| compound | space group | theory | V/N [Å³/atom] | lab value |
|---|---|---|---|---|
| Fe₃V₂O₈ | P1̄, No. 2 | r2SCAN+U | 10.9 | - |
| Ti5NiBi2 | I4/mcm | DFT-LDA | 17.0 | - |
| Ti₃Pt₃ZnSb₂ | P3m1, No. 156 | r²SCAN | 19.2 | - |
| B-ditantalum pentoxide | C2/c, No. 15 | GGA-PBE | 12.4 | Ta2O5 (Pmmm): volume 12.73 Å³/atom (diffraction) |
| Mn₂Ge | P6₃/mmc, No. 194 | r²SCAN | 14.7 | - |
| ErNi₂B₂ | C2/c, No. 15 | GGA-PBE | 12.0 | - |
| K2PtF6 | P-3m1 | GGA-PBE | 16.1 | volume 14.81 Å³/atom (diffraction) |
| Rh₆IrB₃ | Cmc2₁, No. 36 | r²SCAN | 11.7 | - |
| Co2Pa2O7 | Fd-3m | r2SCAN+U | 12.6 | - |
| NaAlSiS₄ | I4̄, No. 82 | GGA-PBE | 23.4 | - |
| Mg₃InB | Pm3̄m, No. 221 | r²SCAN | 19.7 | - |
| MnPa₂O₆ | Immm, No. 71 | r2SCAN+rVV10 | 12.4 | - |
| SrCu5Sb3 | Cmcm | r²SCAN | 19.7 | - |
| Y₂Cr₂O₇ | I4₁/a, No. 88 | HSE | 11.1 | - |
| ScV₂GeB₄ | P3m1, No. 156 | r²SCAN | 10.3 | - |
| Fe₃NiP₄ | Pm, No. 6 | r²SCAN | 11.5 | - |
| AgYS₂ | I4₁md, No. 109 | r²SCAN | 22.0 | - |
| NaRuO₂ | C2/m, No. 12 | r²SCAN | 10.8 | NaRuO2 (R-3m): volume 10.84 Å³/atom (diffraction) |
| Ni₄MnO₅ | I4/m, No. 87 | r2SCAN+rVV10 | 9.2 | - |
| EuB₂S₄ | I422, No. 97 | r2SCAN+rVV10 | 18.6 | EuB2S4 (P21/c): volume 18.42 Å³/atom (diffraction) |
| KMn₂O₄ | P2₁/m, No. 11 | GGA-PBE | 13.0 | - |
| Y4CF6 | P42/nmc | r²SCAN | 15.2 | - |
| silver tetraiodobismuthate | P2/m, No. 10 | HSE | 42.4 | - |
| Gd(SeO3)Cl | Pnma | r²SCAN | 19.2 | - |